Zr2Al2C3 (C2/m) by PBEsol → mean atomic volume 12.8 Å3/atom
Ru (Fm-3m), -1% biaxial strain in the (111) plane by MACE-MPA-0 (machine-learned potential) → E(ε) − E(0) 6.988 meV per atom, mean in-plane stress (negative in compression) -8.165 GPa
Au1 O2 Sr1 (R-3m) by r2SCAN-L → electronic density of states near the Fermi level (within about 0.2 eV) 1.594 states/eV per atom, mean Fermi speed 1.268 10⁵ m/s
Pt5 Zn1 (P4/mmm) by MS-B86bl → electronic density of states near the Fermi level (within about 0.2 eV) 1.211 states/eV per atom
fluorite ZrO2 by PBEsol → total energy with respect to the Pca21 structure 29.64 meV per atom
C3 Ge12 Sn1 (Pm) by PET-OMat-S (machine-learned potential) → Voigt–Reuss–Hill shear modulus 40.18 GPa, isotropic Young's modulus in the Voigt–Reuss–Hill (VRH) scheme 101.6 GPa, Poisson's ratio (Hill) 0.265, estimated Vickers hardness (empirical correlation) 6.067 GPa, longitudinal sound speed in the polycrystalline material 4.802 km s⁻¹, polycrystalline shear wave velocity 2.716 km s⁻¹
Fe1 Ge2 Mg1 Zr1 (C2/m) by PBEsol → lowest Γ-point phonon frequency excluding acoustic modes (imaginary reported as negative) 79.71 cm⁻¹
Cs2NaTbCl6 (Fm-3m) by r2SCANh → theoretical bandgap energy 3.99 eV; vs lab value: Cs2NaTbCl6 (Fm-3m): optical gap 5.08 eV (nanostructure, UV-vis absorption)
Al1 O6 Sc1 Y2 (R-3), uniaxial strain ∥ [0001]: +1.6% by SevenNet-l3i5 (machine-learned potential) → lowest Γ-point phonon frequency excluding acoustic modes (imaginary reported as negative) 107.3 cm⁻¹
Ti4GeC2Se (P-6m2) by PBEsol → mean atomic volume 13.1 Å3/atom
ordered In0.4Ga0.6P (Imm2), ε_biax = +1.6% in the (100) plane by r2SCAN+D4 → hole conductivity effective mass (directional harmonic mean) 0.236 m_e, E(ε) − E(0) 6.053 meV per atom, mean in-plane stress (negative in compression) 2.696 GPa
PbSnTeSe (Pmm2), -1% uniaxial strain along [100] by CAM-B3LYP (remark: doubtful) → theoretical bandgap energy 2.75 eV
Cd2 In1 O6 Sb1 (R3), uniaxial strain ∥ [0001]: +2.25% by r2SCAN (remark: doubtful: two programs disagree under PBEsol) → hole conductivity effective mass (directional harmonic mean) 2.155 m_e
Fe1 In4 (Im-3m) by PBEsol+DMFT → highest long-lived on-site d-electron moment in the paramagnetic (PM) phase 1.302 Bohr magnetons, max. d-shell μ_inst 2.079 Bohr magnetons, QP mass enhancement 2.182
ZnCdMnNbO6 (P1), spins alternating (100) planes by r2SCAN+rVV10 → maximum site-projected spin moment 3.376 Bohr magnetons
Cu1 Mo1 (Pnma) by PBEsol → formation energy from the elements 0.24 eV/atom
CS14 (R-3m), at 6 GPa by rVV10 (remark: without LO-TO splitting) → maximum zone-center phonon frequency (no LO-TO splitting) 1488 cm⁻¹
ordered GeS0.375Se0.5Te0.125 (P4/mmm) by PBEsol → optical reflectivity at a wavelength of 589 nm 70.08 %, index of refraction at 589 nm 4.817, k at 589 nm 5.528, index of refraction at 193 nm 1.267, k at 193 nm 1.625
C16H2Br2F10N4 (P-1), at 6 GPa by r2SCAN+D3(BJ) → mean atomic volume 9.9 Å3/atom; vs lab value: C16H2Br2F10N4 (P-1) at ambient pressure: volume 12.45 Å³/atom (100 K, diffraction)
Ca1 Se2 Y1 (R-3m) by LDA → mean atomic volume 23.2 Å3/atom
WSSe (P-6m2), +0.5% biaxial strain in the (0001) plane by GFN1-xTB (tight binding) (remark: doubtful: it relaxed to a cell whose proportions differ from the given one's by over 8%) → average electron effective mass 0.57 m_e
Ag6 Cu1 (C2/m), +1.8% shear, axes [100] and [010] by PBEsol (remark: doubtful) → electronic density of states near the Fermi level (within about 0.2 eV) 0.247 states/eV per atom
Cd1 Pb3 Se4 (P4/mmm), ε_biax = +2% in the (100) plane by MACE-MPA-0 (machine-learned potential) → E(ε) − E(0) 5.470 meV per atom, mean in-plane stress (negative in compression) 1.502 GPa
As6 Cu6 Hf2 Ta1 (P-31m) by HSE06 → electronic density of states near the Fermi level (within about 0.4 eV) 0.256 states/eV per atom
Mo2 O3 (R-3c), uniaxial strain ∥ [11-20]: +1% by r2SCAN → mean atomic volume 10.5 Å3/atom
Hf3Ta2C3N2 (I4/mmm) by SevenNet-0 (machine-learned potential) (remark: without LO-TO splitting) → maximum zone-center phonon frequency (no LO-TO splitting) 622 cm⁻¹
Ba2 Mg1 N6 O6 Si6 (R-3) by r2SCAN → average electron effective mass 0.56 m_e
Ag2 Al1 Cu2 (Imm2) by LDA → electronic density of states near the Fermi level (within about 0.2 eV) 0.268 states/eV per atom
Mn3TeO6 (R-3) by r2SCAN → mean atomic volume 12.1 Å3/atom; vs lab value: volume 12.11 Å³/atom (293 K, diffraction)
Mo4 Ta1 W5 (P4/mmm) by EAM (force field) → Voigt–Reuss–Hill shear modulus 130.7 GPa, isotropic Young's modulus in the Voigt–Reuss–Hill (VRH) scheme 339.9 GPa, elastic stiffness coefficient c11 458.4 GPa, elastic stiffness coefficient c12 196.8 GPa, elastic stiffness coefficient c13 196.7 GPa, elastic stiffness coefficient c33 458.1 GPa
Ag1 Al1 Pt1 Ti1 (I-4m2), keeping the TiCoPtAl lattice by r2SCAN → electronic density of states near the Fermi level (within about 0.2 eV) 0.337 states/eV per atom, mean Fermi speed 2.545 10⁵ m/s
indium β-alumina (InAl11O17), ε_biax = +1% in the (10-10) plane by r2SCAN → mean atomic volume 10.8 Å3/atom